Calculated properties

Compound; Symmetry; Method; Result; lab value
tetragonal HgCs2S2; I4/mmm; r²SCAN; V/N 43 Å^3/atom; -
trigonal AlMg2BiSe5; P3m1; r²SCAN; ion-clamped dielectric constant (r²SCAN) 7.22; -
tetragonal ZnHgF4; I41/a; r2SCAN+rVV10; V/N 13 Å^3/atom; -
CoMnF6; R-3; PBE+U; computed lowest direct bandgap 2.09 eV; -
La3Co; Pnma; r²SCAN; formation enthalpy 0.0 eV per atom; -
orthorhombic Bi2RbF7; Cmmm; G0W0 with spin-orbit coupling; computed energy gap 5.5 eV; -
tetragonal TlCs2Cl5; P4/mmm; r²SCAN; V/N 37 Å^3/atom; TlCs2Cl5 (Pnma): volume 32.49 Å³/atom (diffraction)
orthorhombic AgTlS; Pnma; HSE06; computed lowest direct bandgap 1.43 eV; -